DFT results

crystal, symmetry, system, theory, remark, result, observed
InGa3AlP2As3, Cm, -, DFT (r2SCAN), -, orientationally averaged effective hole mass (harmonic average) 0.195 m_e; ΔE_mix vs. Cm In4AlP2As3 and Cm Ga4AlP2As3 7.666 meV/atom, -
Sc2In2AlN5, Imm2, -, AM05, -, orientationally averaged effective hole mass (harmonic average) 0.407 m_e, -
WMoS2Se2, Cm, "2D sheet, 3L", PBE+D3(BJ), -, orientationally averaged effective hole mass (harmonic average) 0.944 m_e, -
LuInAl2O6, R3, -, DFT (r2SCAN), -, orientationally averaged effective hole mass (harmonic average) 2.187 m_e; ΔE_mix vs. R3c LuAlO3 and R3c InAlO3 14.07 meV/atom, -
WMoS3Se, Cm, "2D sheet, 1 monolayer", DFT-LDA, -, orientationally averaged effective hole mass (harmonic average) 2.588 m_e, -
3R-MoS2, R3m, -, DFT-LDA, -, orientationally averaged effective hole mass (harmonic average) 0.660 m_e, "MoS2 (2H, P63/mmc): hole mass 0.8 m_e (in the basal plane, 20 K, ARPES)"
Al5P3As2, R3m, -, DFT (r2SCAN), -, orientationally averaged effective hole mass (harmonic average) 0.331 m_e, -
SnGe3F8, C2, -, DFT (PBE), -, orientationally averaged effective hole mass (harmonic average) 1.573 m_e; GH 5.59 GPa; E_VRH 13.35 GPa; highest Γ-point phonon frequency of the simulation cell 513.1 cm⁻¹; ΔE_mix vs. P41212 SnF2 and P41212 GeF2 -3.988 meV/atom; νH 0.194, -
InGaS2, P63mc, -, DFT-LDA, -, orientationally averaged effective hole mass (harmonic average) 0.241 m_e, -
Y2VPO8, I-4m2, -, DFT (r2SCAN), -, orientationally averaged effective hole mass (harmonic average) 4.457 m_e, -
In3AlGa2N6, Cm, -, DFT (PBEsol), -, orientationally averaged effective hole mass (harmonic average) 0.265 m_e; ΔE_mix vs. Cm InGaN2 and Cm InAlN2 5.203 meV/atom, -
Ba2ZrHfO6, P4/mmm, -, rSCAN, doubtful, orientationally averaged effective hole mass (harmonic average) 1.230 m_e, -
LaOI, P4/nmm, "2D sheet, 2L", vdW-DF-cx, -, orientationally averaged effective hole mass (harmonic average) 0.588 m_e, -
Ba4Zr2SnPbO12, I4/mmm, -, DFT (PBE), doubtful, orientationally averaged effective hole mass (harmonic average) 1.271 m_e, -
BaSrF2Cl2, Imma, -, DFT (PBEsol), -, orientationally averaged effective hole mass (harmonic average) 1.431 m_e, -
LiO4I, I41/a, "2D sheet, 1 monolayer", PBE+D3(BJ), -, orientationally averaged effective hole mass (harmonic average) 2.734 m_e, -
AlInGa4As6, Cm, -, PBEsol+D3(BJ), -, orientationally averaged effective hole mass (harmonic average) 0.088 m_e, -
BaPbAlTaO6, F-43m, -, DFT (PBEsol), -, orientationally averaged effective hole mass (harmonic average) 0.850 m_e; GH 101.6 GPa; E_VRH 256.9 GPa; highest Γ-point phonon frequency of the simulation cell 797.1 cm⁻¹; ΔE_mix vs. Fm-3m Ba2AlTaO6 and Fm-3m Pb2AlTaO6 1.633 meV/atom; νH 0.264, -
SnSiO4, P21, -, DFT (PBEsol), doubtful, orientationally averaged effective hole mass (harmonic average) 4.682 m_e, -
YLuNi2Sb2, P-4m2, -, r2SCAN+rVV10, -, orientationally averaged effective hole mass (harmonic average) 0.222 m_e; ΔE_mix vs. F-43m LuNiSb and F-43m YNiSb 3.52 meV/atom, -
YScTaNbO8, P2, -, DFT (PBEsol), -, orientationally averaged effective hole mass (harmonic average) 1.998 m_e; ΔE_mix vs. P2 YScTa2O8 and P2 YScNb2O8 1.446 meV/atom, -
InAlP2, P3m1, -, WC, -, orientationally averaged effective hole mass (harmonic average) 0.299 m_e, -
SnMoO5, Pmc21, -, DFT (PBEsol), -, orientationally averaged effective hole mass (harmonic average) 3.934 m_e; GH 11.70 GPa; E_VRH 29.26 GPa; highest Γ-point phonon frequency of the simulation cell 1003 cm⁻¹; νH 0.250; longitudinal sound velocity vl (polycrystalline) 2.853 km/s, -
BaSr4Ta2Nb2O15, P3m1, -, DFT (PBE), -, orientationally averaged effective hole mass (harmonic average) 1.458 m_e, -